Calculated properties

At the PET-OMAD-S (machine-learned potential) level, rhombohedral AlBAs₂ [R3m] shows a G_H of 49.48 GPa, an E_VRH of 124.4 GPa, an elastic constant C11 of 143.2 GPa, an elastic constant C12 of 44.66 GPa, an elastic constant C13 of 49.60 GPa and an elastic constant C33 of 206.9 GPa.

At the PET-OMAD-S (machine-learned potential) level, cubic boron nitride [F4̄3m] (under 20 GPa) shows a G_H of 359.3 GPa, an E_VRH of 849.2 GPa, an elastic constant C11 of 796.8 GPa, an elastic constant C12 of 268.8 GPa, an elastic constant C44 of 441.7 GPa and a ν_H of 0.182. Measurements on BN (F-43m) at ambient pressure find a C12 of 190 GPa and a C44 of 480 GPa. Measurements on BN (cubic (c-BN), F-43m) at ambient pressure find a C11 of 820 GPa. Measurements on BN (cubic, F-43m) at ambient pressure find a shear modulus of 405 GPa (polycrystal, 298 K), a Young's modulus of 900 GPa and a Poisson's ratio of 0.12 (polycrystal, 298 K).

At the DFT (PBEsol) level, trigonal Ga₃P₂N [P3m1] shows a G_H of 52.74 GPa, an E_VRH of 134.3 GPa, an elastic constant C11 of 166.8 GPa, an elastic constant C12 of 65.06 GPa, an elastic constant C13 of 52.67 GPa and an elastic constant C33 of 216.7 GPa.

At the PET-OMAD-S (machine-learned potential) level, rhombohedral Ba₃Al₃SiGe₂H₃ [R3] shows a G_H of 36.03 GPa, an E_VRH of 86.31 GPa, a largest normal-mode wavenumber at the simulation cell's Brillouin-zone center of 1225 cm-1, a mixing energy relative to BaAlGeH and BaAlSiH in the P3m1 structure of -0.049 meV per atom, a ν_H of 0.198 and a longitudinal sound velocity v_l (polycrystalline) of 4.614 km/s.

According to DFT (PBEsol), InGa2N3 [I-4m2] has a G_H of 81.59 GPa, an E_VRH of 210.6 GPa, an elastic constant C11 of 303.6 GPa, an elastic constant C12 of 61.17 GPa and an elastic constant C13 of 135.6 GPa.

At the DFT (PBEsol) level, hafnon (hafnium orthosilicate) shows a G_H of 109.2 GPa, an E_VRH of 282.9 GPa, an elastic constant C11 of 433.4 GPa, an elastic constant C12 of 70.39 GPa and an elastic constant C13 of 151.0 GPa. In the lab, HfSiO4 (I41/amd) shows a Young's modulus of 297 GPa (powder, nanoindentation).

According to PBE+D3(BJ), ZnHgSe2 [P3m1] has a G_H of 16.96 GPa, an E_VRH of 46.00 GPa, an elastic constant C11 of 72.64 GPa, an elastic constant C12 of 43.09 GPa, an elastic constant C13 of 37.63 GPa and an elastic constant C33 of 101.5 GPa.

According to PET-OMAD-S (machine-learned potential), cubic LuTi₃N₄ [Pm3̄m] has a G_H of 160.4 GPa, an E_VRH of 393.4 GPa, a largest normal-mode wavenumber at the simulation cell's Brillouin-zone center of 648.6 cm-1, a mixing energy relative to LuN and TiN in the Fm3̄m structure of 106.1 meV per atom, a ν_H of 0.226 and a longitudinal sound velocity v_l (polycrystalline) of 7.690 km/s.

At the DFT (PBEsol) level, trigonal SrGaGeH [P3m1] ((0001) plane strained biaxially by +0.5%) shows a G_H of 42.12 GPa, an E_VRH of 98.89 GPa, an elastic constant C11 of 137.5 GPa, an elastic constant C12 of 30.52 GPa and an elastic constant C13 of 21.75 GPa.

At the PET-OMAD-S (machine-learned potential) level, orthorhombic SrSn [Cmcm] shows a G_H of 20.10 GPa, an E_VRH of 50.22 GPa, a ν_H of 0.249, a longitudinal sound velocity v_l (polycrystalline) of 3.432 km/s, a polycrystalline transverse sound velocity of 1.983 km/s and a θ_D from the mean sound velocity of 203.3 K.

According to PET-OMAD-S (machine-learned potential), Cu3Au-type HfRh₃ has a G_H of 108.7 GPa, an E_VRH of 280.5 GPa, an elastic constant C11 of 315.9 GPa, an elastic constant C12 of 175.6 GPa, an elastic constant C44 of 145.8 GPa and a ν_H of 0.290.

At the DFT (PBEsol) level, rhombohedral ZnCSe₃ [R3̄c] shows a G_H of 18.87 GPa, an E_VRH of 50.72 GPa, an elastic constant C11 of 103.6 GPa, an elastic constant C12 of 48.99 GPa, an elastic constant C13 of 35.18 GPa and an elastic constant C33 of 62.64 GPa.

According to DFT-LDA, tetragonal Sn₃Si₅ [P4̄m2] has a G_H of 42.91 GPa, an E_VRH of 107.2 GPa, an elastic constant C11 of 133.8 GPa, an elastic constant C12 of 30.82 GPa, an elastic constant C13 of 50.35 GPa and an elastic constant C33 of 112.3 GPa.

At the DFT (PBEsol) level, cubic aluminium antimonide [F4̄3m] (under 1 GPa) shows a G_H of 29.28 GPa, an E_VRH of 75.25 GPa, an elastic constant C11 of 85.03 GPa, an elastic constant C12 of 45.00 GPa and an elastic constant C44 of 37.78 GPa. When AlSb (F-43m) at ambient pressure is measured, the Young's modulus is 83 GPa (polycrystal, 298 K) and the C44 is 40.76 GPa (single crystal, 298 K). When AlSb (ZnS type, F-43m) at ambient pressure is measured, the C11 is 89.4 GPa (single crystal, adiabatic). When AlSb (zinc blende, F-43m) at ambient pressure is measured, the C12 is 43.41 GPa (300 K). When AlSb (zincblende, F-43m) at ambient pressure is measured, the shear modulus is 31.1 GPa (isotropic polycrystal average).

At the PET-OMAD-S (machine-learned potential) level, C15 LaPt₂ [Fd3̄m] shows a G_H of 56.09 GPa, an E_VRH of 149.0 GPa, an elastic constant C11 of 202.7 GPa, an elastic constant C12 of 115.8 GPa, an elastic constant C44 of 66.52 GPa and a ν_H of 0.328.

At the DFT (PBEsol) level, tetragonal ZrHfO₄ [I4₁/a] shows a G_H of 76.01 GPa, an E_VRH of 202.2 GPa, an elastic constant C11 of 487.7 GPa, an elastic constant C12 of 132.5 GPa and an elastic constant C13 of 67.91 GPa.